Calculated properties

| Compound | Symmetry | System | experiment | Method | Result |
|---|---|---|---|---|---|
| 4H-zinc sulfide | - | -3% biaxial strain in the (0001) plane | - | Stillinger-Weber (force field) | energy relative to the unstrained cell 17.45 meV/atom; mean in-plane stress, positive in tension -5.828 GPa |
| SiGe | P-6m2 | -1.5% biaxial strain in the (10-10) plane, other dimensions held | - | GFN1-xTB (tight binding) | energy relative to the unstrained cell 6.282 meV/atom; mean in-plane stress, positive in tension -2.990 GPa |
| CoCu2In | P2/m | on the lattice of CoCu2Al | - | DFT (PBEsol) | calculated band gap 0.00 eV |
| TiSiC2 | P6_3mc | - | - | PET-OMat-S (machine-learned potential) | lowest optical phonon at the zone centre (negative if imaginary) 86.72 cm⁻¹ |
| Hf3VAlSi3 | Pm | +2.4% uniaxial strain along [010] | - | DFT (PBEsol) | calculated band gap 0.00 eV |
| MgCuSn | F-43m | - | - | DFT (PBEsol) | density of states within about 0.2 eV of the Fermi level 0.334 states/eV per atom; mean Fermi velocity 10.32 10⁵ m/s |
| Mg3Cu2O5 | R-3m | - | - | DFT (PBEsol) | density of states within about 0.2 eV of the Fermi level 0.701 states/eV per atom; spin polarisation near the Fermi level -99.93 %; largest spin moment on one atom 0.601 μB |
| Sr2VReS6 | Fm-3m | - | - | DFT (PBEsol) | volume 20.1 Å³/atom |
| corundum-type gallium oxide | - | - | Ga2O3 (C2/m): volume = 10.44 Å³/atom (273 K, diffraction) | DFT (PBE) | volume 10.1 Å³/atom |
| HfNbTi2O8 | Pmmm | at 8 GPa | - | TPSS | density of states within about 0.4 eV of the Fermi level 0.372 states/eV per atom |
| Cd2Bi2Se5 | P-3m1 | - | - | HSE06 hybrid DFT | calculated band gap 0.90 eV |
| Gd3FeTl10 | Pmmm | - | - | PBE+U | lattice constant a 3.436 Å; lattice constant b 5.508 Å; lattice constant c 20.60 Å |
| BaPbTiO4 | I4mm | - | - | MACE-MPA-0 (machine-learned potential) | volume 15.3 Å³/atom |
| LaPbAlNbO6 | P4_2/mmc | - | - | DFT (PBE) | volume 12.4 Å³/atom |
| Li2TaNbO6 | C2/m | +2.4% uniaxial strain along [100], other dimensions held | - | DFT (PBEsol) | calculated band gap 3.63 eV |
| CoZn3V8O16 | P1 | - | - | r2SCAN meta-GGA | net magnetic moment 0.46 μB/atom |
| Sc3AlN4 | R-3m | +1.5% biaxial strain in the (10-10) plane | - | DFT (PBEsol) | lattice constant c 30.61 Å; density 4.238 g/cm³; mean distance to the nearest neighbour 2.165 Å; shortest distance from Al to its first shell of neighbours 2.088 Å; longest distance from Al to its first shell of neighbours 2.149 Å; strain normal to the (10-10) plane -0.745 % |
| AgCuAl | P3m1 | +4.5% shear strain between [1-100] and [11-20] | - | EAM (force field) | energy relative to the unstrained cell 4.136 meV/atom; shear stress 1.889 GPa |
| MgZn3O4 | P3m1 | +1% uniaxial strain along [0001] | - | DFT (PBEsol) | mean electron effective mass 0.20 m_e |
| pyrochlore lutetium hafnate | - | - | - | MACE-MPA-0 (machine-learned potential) | lowest optical phonon at the zone centre (negative if imaginary) -34.36 cm⁻¹ |
| HfSnS4 | P-3m1 | - | - | PBE+D3(BJ) | volume 22.1 Å³/atom |
| K2TaNbO6 | Amm2 | -1.5% biaxial strain in the (001) plane | - | PET-MAD-S 1.6 (machine-learned potential) | energy relative to the unstrained cell 5.995 meV/atom; mean in-plane stress, positive in tension -4.976 GPa |
| chromium niobate | Cmmm | spins ferromagnetic | - | DFT (PBE) | formation energy -2.33 eV/atom |
| CaZrO2I2 | P4mm | - | - | SevenNet-0+D3(BJ) (machine-learned potential) | elastic constant C44 14.12 GPa; Poisson's ratio (Hill average) 0.216 |